formula	symmetry	functional	remark	ω_max(Γ) [cm-1]	experiment
otavite (CdCO3)	R-3c, no. 167	DFT-r2SCAN	without LO-TO splitting	1404	highest zone-centre phonon 1393 cm⁻¹ (powder, Raman at ambient conditions)
NaZnP	P213, no. 198	r2SCAN+rVV10	without LO-TO splitting	322	-
LiIO3	P63, no. 173	DFT-r2SCAN	without LO-TO splitting	816	highest zone-centre phonon 848 cm⁻¹ (single crystal, E1 polar mode, Raman)
Ga2S3	C2/m	r2SCAN+rVV10	without LO-TO splitting	400	Ga2S3 (Cc): highest zone-centre phonon 407 cm⁻¹ (powder, Raman scattering)